r2SCAN meta-GGA run on SnPSe3 (space group Pc), Te substituting for Se (site 6 of 6), 8.33% Te (remark: doubtful: the cells may differ in a second way, such as a distortion that only some of them made, so their differences needn't come from the stated change) finished: computed max. energy gap near EF = 1.295 eV, computed E_LUMO − E_HOMO = 1.295 eV [experiment: undoped SnPSe3 (Pc): band gap = 2.0 eV (77 K)]
HSE06 hybrid DFT run on Hf3PtCu2Zn3 (space group P-62m), (10-10) surface, 5.9 Å film finished: computed electronic band gap = 0.00 eV